Simulation summary

Calculations on B6BaKO12Y (space group R3, No. 146) with HSE yield a calculated min. direct gap of 7.13 eV and a calculated band gap in the presence of spin-orbit coupling of 7.04 eV. Calculations on half-Heusler IrSbZr with HSE yield a calculated min. direct gap of 2.44 eV, a calculated band gap in the presence of spin-orbit coupling of 1.91 eV and a calculated smallest direct gap including spin–orbit coupling (SOC) of 2.27 eV. As measured, it has a smallest direct gap of 1.9 eV (powder, diffuse reflectance) and an optical gap of 1.9 eV (diffuse reflectance). With r²SCAN, we obtain for Li3NpSb2Se6 (space group C2/m, No. 12) a calculated min. direct gap of 1.36 eV and a calculated band gap in the presence of spin-orbit coupling of 1.07 eV. With HSE, we obtain for Cs2F7Ti (space group C2/c, No. 15) a calculated min. direct gap of 2.01 eV. Calculations on BrClF2Sr2 (space group P4mm, No. 99) with HSE yield a calculated min. direct gap of 6.88 eV, a calculated band gap in the presence of spin-orbit coupling of 6.73 eV and a calculated smallest direct gap including spin–orbit coupling (SOC) of 6.73 eV. With HSE, we obtain for C16H20CuN4O6 (space group P-1, No. 2) a calculated min. direct gap of 3.53 eV. With HSE, we obtain for BrI3U (space group Cmcm, No. 63) a calculated min. direct gap of 2.66 eV. With HSE, we obtain for F3PbTl (space group R3c, No. 161) a calculated min. direct gap of 4.89 eV, a calculated band gap in the presence of spin-orbit coupling of 4.41 eV and a calculated smallest direct gap including spin–orbit coupling (SOC) of 4.59 eV. With HSE, we obtain for BiK2LaTe4 (space group P2/m, No. 10) a calculated min. direct gap of 2.23 eV, a calculated band gap in the presence of spin-orbit coupling of 1.40 eV and a calculated smallest direct gap including spin–orbit coupling (SOC) of 1.56 eV. Calculations on Ba7O15Ta3 (space group P1, No. 1) with HSE yield a calculated min. direct gap of 2.12 eV and a calculated band gap in the presence of spin-orbit coupling of 2.07 eV. With HSE, we obtain for Ag2Cl7Cu2 (space group C2/m, No. 12) a calculated min. direct gap of 0.47 eV. With HSE, we obtain for Cr3GaSe8Zn2 (space group R-3m, No. 166) a calculated min. direct gap of 1.23 eV. With r²SCAN, we obtain for Cu5O12P2 (space group P-1, No. 2) a calculated min. direct gap of 0.50 eV. Calculations on Br4F2Rb2Th (space group C2/m, No. 12) with r2SCAN+rVV10 yield a calculated min. direct gap of 4.60 eV and a calculated band gap in the presence of spin-orbit coupling of 4.45 eV. Calculations on C28H36S2 (space group P-1, No. 2) with HSE yield a calculated min. direct gap of 3.39 eV and a calculated band gap in the presence of spin-orbit coupling of 3.37 eV. With HSE, we obtain for MnS4V2 (space group C2/m, No. 12) a calculated min. direct gap of 1.57 eV. With HSE, we obtain for Ca7Cl2H12 (space group P-6, No. 174) a calculated min. direct gap of 5.01 eV and a calculated band gap in the presence of spin-orbit coupling of 4.82 eV. Calculations on AtCl5Rb6 (space group C2/m, No. 12) with r2SCAN+rVV10 yield a calculated min. direct gap of 4.39 eV, a calculated band gap in the presence of spin-orbit coupling of 3.73 eV and a calculated smallest direct gap including spin–orbit coupling (SOC) of 3.73 eV. Calculations on Ag2CdSnSeS3 (space group Cm) with HSE yield a calculated min. direct gap of 1.13 eV, a calculated band gap in the presence of spin-orbit coupling of 1.12 eV and a calculated smallest direct gap including spin–orbit coupling (SOC) of 1.12 eV. Calculations on Li8CeO6 (space group R-3) with HSE yield a calculated min. direct gap of 4.59 eV and a calculated band gap in the presence of spin-orbit coupling of 4.52 eV. With HSE, we obtain for C13H13NOSe (space group P-1) a calculated min. direct gap of 3.19 eV and a calculated band gap in the presence of spin-orbit coupling of 3.17 eV. Calculations on Cl2LaRbTe (space group Cmcm, No. 63) with HSE yield a calculated min. direct gap of 1.88 eV, a calculated band gap in the presence of spin-orbit coupling of 1.58 eV and a calculated smallest direct gap including spin–orbit coupling (SOC) of 1.58 eV. With HSE, we obtain for U2N2S (space group P-3m1) a calculated min. direct gap of 1.11 eV. Calculations on U2ZrS5 (space group Pnma) with HSE yield a calculated min. direct gap of 0.10 eV. With HSE, we obtain for wurtz-kesterite Li2S4SnZn a calculated min. direct gap of 3.37 eV, a calculated band gap in the presence of spin-orbit coupling of 3.35 eV and a calculated smallest direct gap including spin–orbit coupling (SOC) of 3.35 eV. Experimentally, it has a band gap of 2.87 eV (powder, diffuse reflectance). With HSE, we obtain for AlBa2S5Y (space group Cmc2_1, No. 36) a calculated min. direct gap of 3.17 eV and a calculated band gap in the presence of spin-orbit coupling of 3.00 eV. Calculations on CeN4Zr2 (space group R-3m, No. 166) with HSE yield a calculated min. direct gap of 2.25 eV and a calculated band gap in the presence of spin-orbit coupling of 2.15 eV. Calculations on AlK2NaP2 (space group Ibam, No. 72) with HSE yield a calculated min. direct gap of 2.74 eV and a calculated band gap in the presence of spin-orbit coupling of 2.45 eV. Calculations on C20H13ClO3 (space group P-1, No. 2) with HSE yield a calculated min. direct gap of 4.06 eV and a calculated band gap in the presence of spin-orbit coupling of 4.03 eV. With HSE, we obtain for CsHgNaS2 (space group Cmme, No. 67) a calculated min. direct gap of 3.60 eV, a calculated band gap in the presence of spin-orbit coupling of 3.48 eV and a calculated smallest direct gap including spin–orbit coupling (SOC) of 3.60 eV. Calculations on anatase TiO2 (space group I41/amd) with GW (G0W0 from r2SCAN) yield a calculated min. direct gap of 4.08 eV, a quasi-particle pole strength at the valence band top of 0.72 and a spectral weight of the quasiparticle peak at the CBM of 0.74. In the lab, it shows a smallest direct gap of 3.98 eV (anatase, experiment quoted from earlier work). Calculations on brucite (H2MgO2) with r2SCAN+rVV10 yield a calculated min. direct gap of 5.25 eV.